First-principles data

PET-OMat-S (machine-learned potential) predicts that NZnZr3 (Cmcm) has a V/N of 17.3 A^3/atom. DFT (PBE) gives ordered NiSi0.5Ge0.5 (Pmc21) (ε_[010] = -2.25%, uniaxial) a V/N of 12.9 A^3/atom. DFT (PBE) predicts that RhRu5 (Pmm2) (+2% biaxial strain parallel to (001)) has a V/N of 14.2 A^3/atom. PET-OMAD-S (machine-learned potential) predicts that AlBNP (R3m) has a V/N of 11.4 A^3/atom. r2SCAN meta-GGA predicts that K2MoS6Zr (P4/mmm) (at p = 6 GPa) has a V/N of 21.9 A^3/atom. EAM (force field) predicts that alpha-zirconium (P63/mmc) (+2% biaxial strain parallel to (10-10)) has a V/N of 23.8 A^3/atom. In the lab, unstrained Zr (P63/mmc) shows a volume of 23.28 Å³/atom (diffraction). MACE-MPA-0 (machine-learned potential) gives rock-salt sodium fluoride (ε_[110] = -2%, uniaxial) a V/N of 13.2 A^3/atom. As measured, unstrained NaF (Fm-3m) has a volume of 12.49 Å³/atom (341 K, diffraction). r2SCAN meta-GGA gives HfO5W (C2) a V/N of 12.2 A^3/atom. DFT (PBEsol) gives ordered InP0.75As0.25 (Cm) a V/N of 26.0 A^3/atom. MS2 gives GeLiMg2 (F-43m) a V/N of 18.7 A^3/atom. r2SCAN meta-GGA predicts that ordered Sn0.5Si0.5O2 (Pmma) has a V/N of 22.1 A^3/atom. CHGNet 0.3.0 (machine-learned potential) predicts that MoO12Te3 (Pmm2) has a V/N of 14.2 A^3/atom. PET-OMAD-S+D3(BJ) (machine-learned potential) gives BaTiO3 (Amm2) (+1% biaxial strain in the (010) plane) a V/N of 12.6 A^3/atom. Experimentally, unstrained BaTiO3 (Amm2) has a volume of 12.87 Å³/atom (diffraction). vdW-DF2 predicts that ordered Hf0.5Zr0.5O2 (P-4m2) (ε_[110] = +2%, uniaxial) has a V/N of 12.3 A^3/atom. DFT (PBEsol) gives TaP2 (tantalum diphosphide) (C2/m) a V/N of 15.6 A^3/atom. DFT-LDA predicts that CuO2 (copper peroxide) (Cmcm) (at p = 5 GPa) has a V/N of 8.5 A^3/atom. Measurements on CuO2 (Fmmm) at ambient pressure find a volume of 18.93 Å³/atom (diffraction). PET-OMat-S (machine-learned potential) predicts that Ni4TbY (F-43m) (-2% biaxial strain parallel to (001)) has a V/N of 15.0 A^3/atom. PET-OMat-S (machine-learned potential) gives SiGe (Cm) a V/N of 21.9 A^3/atom. MACE-MPA-0 (machine-learned potential) gives AlGa2N3 (Cm) (+0.75% biaxial strain parallel to (001)) a V/N of 11.5 A^3/atom. DFT (PBE) predicts that GeSb2Te4 (GST124) (I-4m2) has a V/N of 32.2 A^3/atom. DFT (PBE) gives C15 MgZn2 (Fd-3m) a V/N of 16.2 A^3/atom. When MgZn2 (P63/mmc) is measured, the volume is 16.23 Å³/atom (diffraction). SevenNet-l3i5 (machine-learned potential) gives Al6N8SnZn (Pm) (ε_[010] = -1.5%, uniaxial) a V/N of 11.3 A^3/atom. DFT (PBEsol) gives ordered W0.75Mo0.25O3 (P4/mmm) (ε_[100] = -2%, uniaxial) a V/N of 13.5 A^3/atom. CHGNet 0.3.0 (machine-learned potential) gives AlGa2O6Sc (R3) (-2% biaxial strain parallel to (0001)) a V/N of 9.9 A^3/atom.